| Crystal | Space group | Method | Result | measured |
|---|---|---|---|---|
| RbKPtBi2 | No. 63 | hybrid DFT (HSE06) | computed VBM–CBM gap 0.66 eV | - |
| InF3 (indium(III) fluoride) | No. 167 | DFT (r2SCAN) | volume per atom 14.8 Å3/atom | volume 15.19 Å³/atom (diffraction) |
| KAlSiS4 | No. 23 | r2SCAN+rVV10 | compression modulus 22 GPa | - |
| TlIn3Te2 | No. 156 | r2SCAN+rVV10 | mass density 7.06 g/cm^3; cohesive energy 2.82 eV atom⁻¹; N(EF) 0.23 per eV per atom | - |
| Li2PdNbO2 | No. 187 | DFT (r2SCAN) | volume per atom 11.2 Å3/atom | - |
| ScZr2Ga2 | No. 127 | a learned potential, harmonic, on a structure that the potential relaxed and DFT didn't | wavenumber of the lowest-lying q = 0 optical phonon computed with an ML potential (negative for an unstable mode) 108 cm^-1; maximum phonon frequency at Γ from a machine-learned interatomic potential (no NAC) 246 cm^-1; minimum phonon frequency over cell-doubling q-points with a machine-learned interatomic potential (negative values denote imaginary frequencies) 48 cm^-1; most negative phonon frequency (MLIP, 0 if no imaginary modes) 0 cm^-1; MLIP maximum phonon frequency 251 cm^-1; MLIP-predicted mean phonon wavenumber 161 cm^-1 | - |
| CuBC4N4 (copper(I) tetracyanoborate) | No. 215 | r2SCAN+rVV10 | volume per atom 15.5 Å3/atom | - |
| Mo2Cu3Ga8 | No. 220 | DFT (r2SCAN) | mass density 7.41 g/cm^3; E_compound − E_competing phases -34 meV atom⁻¹; cohesive energy 3.71 eV atom⁻¹; N(EF) 0.27 per eV per atom | - |